First-principles data

AlBN₂ (space group Cm, No. 8)
functional: HSE06
calculated largest gap near E_F: 4.230 eV
calculated highest occupied to lowest unoccupied eigenvalue gap: 4.230 eV

CsCaCl3 (space group Cmmm), under -1.5% of biaxial strain in the (110) plane (on the ordered crystal's own axes)
functional: HSE06+D3(BJ)-ATM
calculated largest gap near E_F: 6.697 eV
calculated highest occupied to lowest unoccupied eigenvalue gap: 6.697 eV

TaRb₃O₈ (space group I4̄2m, No. 121), substitutional N on the O site (N_O) (site 1 of 2), 1 in 16
functional: PBE
remark: doubtful
calculated largest gap near E_F: 1.637 eV

Ga₂In₃As₅ (space group Cm, No. 8)
functional: HSE06
calculated largest gap near E_F: 0.416 eV
calculated highest occupied to lowest unoccupied eigenvalue gap: 0.416 eV

wurtzite SiGe
functional: LDA
calculated largest gap near E_F: 0.416 eV
calculated highest occupied to lowest unoccupied eigenvalue gap: 0.416 eV
lab value: Si0.5Ge0.5 (alloy, amorphous): optical gap 1.45 eV (film, hydrogenated a-Si,Ge:H, about 50 at.% Ge, glow discharge, Tauc plot)

wurtzite GaN (space group P63mc)
functional: PBEsol
calculated largest gap near E_F: 1.743 eV
calculated highest occupied to lowest unoccupied eigenvalue gap: 1.743 eV
lab value: band gap 3.45 eV (hexagonal)

Pd₂TeSe₃ (space group P2₁, No. 4)
functional: HSE06@PBE
calculated largest gap near E_F: 1.073 eV
calculated highest occupied to lowest unoccupied eigenvalue gap: 1.073 eV

GeSi₅N₈ (space group I4̄, No. 82), neutral Si vacancy (V_Si) (site 2 of 2), 28-atom cell
functional: PBEsol
calculated largest gap near E_F: 2.550 eV
calculated highest occupied to lowest unoccupied eigenvalue gap: 0.000 eV

TiSiO₄ (space group C2, No. 5)
functional: HSE06
calculated largest gap near E_F: 5.402 eV
calculated highest occupied to lowest unoccupied eigenvalue gap: 5.402 eV

BiSb₃Te₆ (space group Cm, No. 8), neutral Te vacancy (V_Te) (site 6 of 6), 30-atom cell
functional: PBE+D3(BJ)
calculated largest gap near E_F: 0.308 eV
calculated highest occupied to lowest unoccupied eigenvalue gap: 0.308 eV
lab value: undoped BiSb3Te6 (alloy, R-3m): band gap 0.17 eV (FTIR absorption edge)

Cd₂Mg₂STe₃ (space group Pmm2, No. 25), substitutional In on the Cd site (In_Cd) (next to 4 Te), 1 in 8
functional: r2SCAN
calculated largest gap near E_F: 1.444 eV
calculated highest occupied to lowest unoccupied eigenvalue gap: 0.000 eV

GeSiN2O (space group Cm)
functional: HSE06
calculated largest gap near E_F: 5.073 eV
calculated highest occupied to lowest unoccupied eigenvalue gap: 5.073 eV